Simulation summary

r2SCAN+rVV10 gives Au11Be6AgO24 in No. 8 a largest atomic moment of 0.41 μB, a magnetisation of 0.00 T and a lead of parallel spins over the best other order of -7 meV per magnetic atom.

DFT-r2SCAN gives Ga15MnAs15Te in No. 160 a largest atomic moment of 4.11 μB, a magnetisation of 0.00 T and a lead of parallel spins over the best other order of -2 meV per magnetic atom.

r2SCAN+U predicts that Ni16MnSi7O32 in P-42m (remark: the magnetic order is undecided) has a largest atomic moment of 2.81 μB, a magnetisation of 0.07 T and a lead of parallel spins over the best other order of -17 meV per magnetic atom.

r2SCAN+rVV10 gives NiPS3 in C2/m a largest atomic moment of 1.39 μB, a magnetisation of 0.00 T and a lead of parallel spins over the best other order of -54 meV per magnetic atom. In the lab, it shows an ordered moment of 1.05 μB (monoclinic layered honeycomb, for Ni, quoted from earlier experiment).